First-principles data

| formula | symmetry | case | method | atomic volume [Å³ per atom] | measured |
|---|---|---|---|---|---|
| InGaB2N4 | I-42m | - | DFT-PBEsol | 9.1 | - |
| Ga4PAsSb2 | R3m | at 4.5 GPa | DFT-PBEsol | 23.3 | - |
| Mg2PdO4 | Cmmm | - | vdW-DF3-opt2 | 11.0 | - |
| ordered Sn0.125Si0.875 | P3m1 | -0.8% [1-100] uniaxial strain | GFN1-xTB (tight binding) | 23.0 | - |
| A15 Mo3Sn | Pm-3n | - | DFT-PBEsol | 16.3 | - |
| IrNiCuAl | F-43m | - | DFT-HSE06 | 12.4 | - |
| HgZnSSe | P3m1 | (0001) in-plane biaxial strain of +3% | Stillinger-Weber (force field) | 24.6 | - |
| NaPSe3 | C2/m | - | DFT-r2SCAN | 26.9 | - |
| Cs2CdZnF6 | Fm-3m | - | PBEsol+U | 16.2 | - |
| VPtGe | P21/m | (100) in-plane biaxial strain of +1.5% | DFT-PBEsol | 14.4 | - |
| MoPAs | C2/m | - | DFT-HSE06 | 15.3 | - |
| TiSnPtS6 | R3 | 8 GPa | DFT (LDA) | 16.8 | - |
| CuGeAsTe | R3m | - | DFT-r2SCAN | 24.5 | - |
| TlHBr2 | I4/mcm | - | TPSS | 29.3 | - |
| CsRbCd2P2 | P4mm | (001) in-plane biaxial strain of +1.6% | DFT-r2SCAN | 29.5 | - |
| MgPSe3 | R-3 | - | r²SCAN+D3(BJ) | 23.7 | volume 23.91 Å³/atom (diffraction) |
| Cl3F | Cmc21 | 6 GPa | PET-OMAD-S+D3(BJ) (machine-learned potential) | 17.2 | - |
| Ti4Cd3 | P6/mmm | - | SevenNet-0 (machine-learned potential) | 18.8 | - |
| WNi6In | P4/mmm | - | BEEF-vdW | 12.7 | - |
| SrPt3Ag2 | P6/mmm | - | vdW-DF-cx | 19.3 | - |
| W2P | I4/mcm | - | PET-OMat-S (machine-learned potential) | 14.5 | - |
| Sn2GeSi9 | P3m1 | - | PET-MAD-S 1.6 (machine-learned potential) | 22.6 | - |
| CdCu6Si | P-6m2 | - | DFT-r2SCAN | 12.6 | - |
| NaF2 | C2/m | - | DFT-r2SCAN | 12.5 | - |
| Au | Fm-3m | - | WC | 17.1 | volume 16.88 Å³/atom (293 K, diffraction) |
| tellurium disulfide (TeS2) | P-3m1 | (0001) in-plane biaxial strain of -3% | r²SCAN+D3(BJ) | 23.5 | - |
| InAu2Sb | Pm | - | r²SCAN+SOC | 21.9 | - |
| PtNi5 | P-6m2 | +1.5% biaxial strain in the (0001) plane | MEAM (force field) | 12.1 | - |
| stannite copper cadmium tin selenide | I-42m | - | vdW-DF-cx | 24.7 | volume 24.26 Å³/atom (diffraction) |
| InGa2Al3N6 | P3m1 | - | DFT-HSE06 | 11.5 | - |
| SrMoF6 | I4/m | +1% [110] uniaxial strain | MACE-MPA-0 (machine-learned potential) | 22.2 | - |
| HfNiSi2 | P4/nmm | - | r²SCAN-L | 14.8 | - |